First-principles data

At the DFT (r2SCAN) level, lead(IV) sulfide (PbS2) [No. 227] shows a theoretical smallest direct gap of 0.580 eV.

At the RS-DDH level, Sr2SSe [P4/mmm] shows a theoretical smallest direct gap of 3.636 eV.

According to hybrid DFT (HSE06), Na2Cu2ZrSe4 [C2/m] has a theoretical smallest direct gap of 0.497 eV and a hole mass (harmonic mean over directions) of 0.446 m_e.

At the DFT (r2SCAN) level, SnGe3Si6 [No. 160] (+2.4% biaxial strain in (0001), no Poisson relaxation) shows a theoretical smallest direct gap of 0.230 eV.

According to r²SCAN+D3(BJ)-ATM+SOC, BaPdO3 [P63mc] (-2.4% uniaxial strain along [11-20]) has a theoretical smallest direct gap of 2.065 eV.

At the HISS+SOC level, KTe [Pbam] shows a theoretical smallest direct gap of 1.789 eV.

At the hybrid DFT (HSE06) level, CdCuAgSiTe4 [No. 82] shows a theoretical smallest direct gap of 1.163 eV.

According to vdW-DF3-opt2, Zn4HgSeTe4 [No. 8] (-0.75% isotropic strain within the (001) plane) has a theoretical smallest direct gap of 0.283 eV.

At the r²SCAN+D3(BJ) level, CdMg3O4 [No. 47] (+1.5% axial strain in the [100] direction) shows a theoretical smallest direct gap of 3.547 eV.

At the vdW-DF2 level, Au2MgSiS4 [Pmn21] shows a theoretical smallest direct gap of 1.617 eV.

According to DFT-PBEsol, MgBa3O4 [No. 47] has a theoretical smallest direct gap of 1.545 eV.

Measurements on BaTiO3 (tetragonal, P4mm) at ambient pressure find a smallest direct gap of 3.13 eV (single crystal, 298 K, from k^2 extrapolation, optical absorption edge). According to DFT-PBEsol, rhombohedral barium titanate (at a pressure of 5 GPa) has a theoretical smallest direct gap of 2.160 eV.

At the SOGGA11-X level, Al2Se5 [No. 87] (-2% axial strain in the [100] direction) shows a theoretical smallest direct gap of 4.072 eV.

According to MVS, cesium hexafluoronickelate(IV) (Cs2NiF6) [No. 225] has a theoretical smallest direct gap of 2.134 eV.

In experiments on BN (hexagonal (layered), P63/mmc), the smallest direct gap is 6.42 eV (film, 300 K, photocurrent excitation spectroscopy). At the hybrid DFT (HSE06) level, BN [F-43m] (+0.8% biaxial strain in the (110) plane) shows a theoretical smallest direct gap of 10.27 eV.

According to hybrid DFT (HSE06), HfOsIrAl [F-43m] (on the lattice of TiOsIrAl) has a theoretical smallest direct gap of 1.325 eV.

When unstrained GeBi2Te4 (R-3m) is measured, the band gap is 0.23 eV. According to optPBE-vdW, GeBi2Te4 [No. 166] (-1.5% axial strain in the [0001] direction) has a theoretical smallest direct gap of 0.595 eV.

At the DFT (LDA) level, AlScN2 [No. 156] shows a theoretical smallest direct gap of 3.313 eV.

At the HISS+SOC level, YLaCN2O2 [No. 156] (at a pressure of 5 GPa) shows a theoretical smallest direct gap of 5.720 eV.

At the DFT-PBEsol level, MgZn2Sc2O6 [R3m] shows a theoretical smallest direct gap of 2.517 eV.

According to r²SCAN50, GaAlZn2Ag2Se6 [No. 1] has a theoretical smallest direct gap of 4.060 eV.

At the DFT (r2SCAN) level, Ga2Si2O7 [No. 12] (cell parameters taken from Al2Si2O7) shows a theoretical smallest direct gap of 5.102 eV.

Experimentally, InS (Pnnm) has a smallest direct gap of 2.58 eV (orthorhombic, single crystal, 10 K, optical absorption). According to DFT (LDA), indium monosulfide (InS) [No. 58] (remark: doubtful: the result may owe much to the strain of another method's geometry) has a theoretical smallest direct gap of 1.624 eV.

As measured, unstrained NbSrNO2 (alloy, I4/mcm) has a band gap of 1.9 eV (optical absorption edge). According to hybrid DFT (HSE06), NbSrNO2 [No. 108] (-0.5% axial strain in the [110] direction) has a theoretical smallest direct gap of 2.985 eV, an energy relative to the unstrained cell of 0.246 meV/atom and a uniaxial stress, positive in tension of -1.228 GPa.

According to rev-vdW-DF2, Sn2SrBaTe4 [No. 10] has a theoretical smallest direct gap of 1.162 eV.

According to rSCAN, AlBN2 [No. 160] ([1-100], [0001] shear strain component = +0.75%) has a theoretical smallest direct gap of 4.449 eV.

According to HSEsol, BiNO2F6 [No. 65] (at a pressure of 1.5 GPa) has a theoretical smallest direct gap of 5.253 eV.

According to hybrid DFT (HSE06), scheelite strontium tungstate [No. 88] has a theoretical smallest direct gap of 6.072 eV.

At the RS-DDH level, CsAuCdSe2 [Cmme] (-1.5% biaxial strain in the (001) plane) shows a theoretical smallest direct gap of 3.341 eV.

According to hybrid DFT (HSE06), FrRb2I2Br [Cm] has a theoretical smallest direct gap of 4.651 eV.

At the hybrid DFT (HSE06) level, SrCa5Sb3At3 [Cm] (at 6 GPa) shows a theoretical smallest direct gap of 1.814 eV.

According to r²SCANh, B3P2Sb [No. 44] (at a pressure of 6 GPa) has a theoretical smallest direct gap of 1.418 eV.